With rev-vdW-DF2, we obtain for orthorhombic Cd2Sn4SeS5 (No. 38) a volume of 23.9 Å³/atom.
With PBEsol, we obtain for ZrPtCuAl (F-43m) a volume of 15.7 Å³/atom.
Calculations on Ti4CN3 (P2/c) with r²SCAN yield a volume of 9.6 Å³/atom.
Calculations on CoCuAu2In2 (C2/m) with r²SCAN yield a volume of 18.7 Å³/atom.
With EAM (force field), we obtain for AuCu2Al3 (P4/mmm) a volume of 15.7 Å³/atom.
Calculations on tetragonal strontia (No. 136) with r²SCAN (remark: doubtful: two programs disagree under PBEsol) yield a volume of 22.7 Å³/atom. In the lab, SrO (Fm-3m) shows a volume of 14.99 Å³/atom (diffraction).
Calculations on rhombohedral Pt6Al5In3Si (No. 146) with HSE06 yield a volume of 17.1 Å³/atom.
With SevenNet-0 (machine-learned potential), we obtain for monoclinic Mg2HfZr3N6 (No. 12) a volume of 11.8 Å³/atom.
With HSE06, we obtain for orthorhombic Fr3KBr2Cl2 (No. 65) a volume of 45.8 Å³/atom.
Calculations on monoclinic RbCdInI4Br2 (No. 5) with LDA (remark: doubtful: it relaxed to a cell whose proportions differ from the given one's by over 8%) yield a volume of 36.5 Å³/atom.
With PBEsol, we obtain for Ni2Si (P-62m) a volume of 10.7 Å³/atom. Experiment gives Ni2Si (P63/mmc) a volume of 10.22 Å³/atom (diffraction).
With r²SCAN, we obtain for orthorhombic gallium monoxide (No. 44) a volume of 15.3 Å³/atom.
Calculations on monoclinic Ca2FeN2 (No. 12) with r²SCAN (remark: not the ground state) yield a volume of 15.2 Å³/atom.
Calculations on RhMn3Te8 (R-3m) with r2SCAN+rVV10 yield a volume of 26.6 Å³/atom.
Calculations on orthorhombic Ru2Ni3Pt5Pd2 (No. 44) with HSE12 (remark: doubtful: the cells may be in different spin or electronic states, so their differences needn't come from the stated change) yield a volume of 14.3 Å³/atom.
Calculations on monoclinic Pb3GeSn8S8Te2Se2 (No. 8) with PBEsol yield a volume of 26.4 Å³/atom.
With PBEsol, we obtain for Sr2CaIr (Pnma) a volume of 32.0 Å³/atom.
Calculations on tetragonal Mn4Fe2PtNi3 (No. 99) with PBEsol yield a volume of 11.4 Å³/atom.
Calculations on hexagonal Ti2NiAl3 (No. 194) with PET-OMat-S (machine-learned potential) yield a volume of 15.0 Å³/atom.
Calculations on orthorhombic magnesium sulphide (No. 36) with PBEsol yield a volume of 22.5 Å³/atom. In experiments on MgS (Fm-3m), the volume is 17.61 Å³/atom (diffraction).
Calculations on trigonal In2Ga2N3As (No. 156) with r²SCAN yield a volume of 16.1 Å³/atom.
With PBEsol, we obtain for orthorhombic Ba2Y2TeSe3H2 (No. 69) a volume of 26.7 Å³/atom.
Calculations on monoclinic TaAu5 (No. 12) with EAM (force field) (remark: doubtful: it relaxed to a cell whose proportions differ from the given one's by over 8%) yield a volume of 17.4 Å³/atom.
With HSE06+D3, we obtain for monoclinic SnPtS2Se2 (No. 8) a volume of 22.8 Å³/atom.